Experiment gives unstrained Hf3Te2 (I4/mmm) a = 3.684, c = 17.901 Å (cell quoted from ICSD entry 75936).
Task: estimate the r²SCAN+D3(BJ) result for Hf3Te2 in I4/mmm, tetragonal (+1.5% isotropic strain within the (001) plane).
Answer: a-axis lattice constant 3.737 Å, lattice constant c 18.05 Å, density ρ 10.41 g/cm3, average distance from each atom to its closest neighbor 2.953 Å, d_min(Te–first shell) 2.945 Å and longest Te bond length in the first coordination shell 2.986 Å

Q: What does LDA give for Ca3NP in P63/mmc, hexagonal?
A: The theoretical bandgap energy is 0.65 eV.

Task: estimate the PET-MAD-S 1.6 (machine-learned potential) result for Ag2HgSnS3Se in Cm, monoclinic.
Answer: G_Hill 12.11 GPa, Hill Young's modulus E_H 33.42 GPa, ν_VRH 0.380, polycrystalline longitudinal elastic wave velocity v_l 3.288 km/s, shear sound speed (polycrystalline) 1.446 km/s and Debye temperature Θ_D from the average sound velocity 165.2 K

Q: What does GGA-PBEsol give for ZrSi3C4 in Amm2?
A: The frequency of the lowest Γ-point optical mode (negative values denote imaginary frequencies) is 146.7 cm⁻¹, the one-third of the trace of the high-frequency dielectric tensor is 10.87 and the static refractive index n(0) averaged over directions is 3.297.

Q: What does r²SCAN+D3(BJ) give for rhombohedral MoS2 (uniaxial [11-20] strain of +1.5%)?
A: The frequency of the lowest Γ-point optical mode (negative values denote imaginary frequencies) is 286.5 cm⁻¹.

Q: What does PET-MAD-S 1.6 (machine-learned potential) give for InGaF6 in R-3?
A: The bulk modulus B is 33 GPa.

Q: What does r²SCAN give for CsZnTlF4 in I4mm, tetragonal?
A: The theoretical bandgap energy is 4.65 eV.

Q: What does SevenNet-l3i5 (machine-learned potential) give for LaCu2Ag3 in P6/mmm?
A: The formation energy is -0.13 eV atom⁻¹.

Task: estimate the SevenNet-0+D3(BJ) (machine-learned potential) result for LuSc3S4F4 in I4mm, tetragonal (ε_biax = +2.25% in the (110) plane, all other strains zero).
Answer: strain energy 11.18 meV per atom and mean in-plane stress σ_∥ (positive = tensile) 5.243 GPa

Q: What does GFN1-xTB (tight binding) give for ordered Si0.5Ge0.5 in P4322, tetragonal (+2.4% axial strain along [001] at fixed cross-section)?
A: The strain energy is 4.763 meV per atom and the axial stress under uniaxial loading (tensile positive) is 2.712 GPa.

Q: What does r²SCAN give for ZnIn3SbTe4 in P1, triclinic?
A: The reciprocal of the direction-averaged inverse hole effective mass is 0.243 m₀.

Task: estimate the N12 result for KRb2Cu3AsP in R3m, rhombohedral.
Answer: reciprocal of the direction-averaged inverse hole effective mass 1.139 m₀ and enthalpy of mixing ΔH_mix from the R-3m end members KRb2Cu3P2 and KRb2Cu3As2 0.687 meV per atom

Task: estimate the HSE result for ScGe in Cmcm, orthorhombic (+0.8% isotropic strain within the (001) plane).
Answer: theoretical bandgap energy 0.00 eV

Task: estimate the AM05 result for Pd4Se in P-421c, tetragonal.
Answer: average volume per atom 15.3 Å3/atom

Q: What does r²SCAN give for RbCu3TeSe in P3m1, trigonal?
A: The frequency of the lowest Γ-point optical mode (negative values denote imaginary frequencies) is 54.70 cm⁻¹.

Task: estimate the GGA-PBEsol result for Ti4TaIr3 in I4/mmm, tetragonal.
Answer: C33 363.8 GPa, C44 86.74 GPa, ν_VRH 0.341, polycrystalline longitudinal elastic wave velocity v_l 5.027 km/s, shear sound speed (polycrystalline) 2.466 km/s and Debye temperature Θ_D from the average sound velocity 335.0 K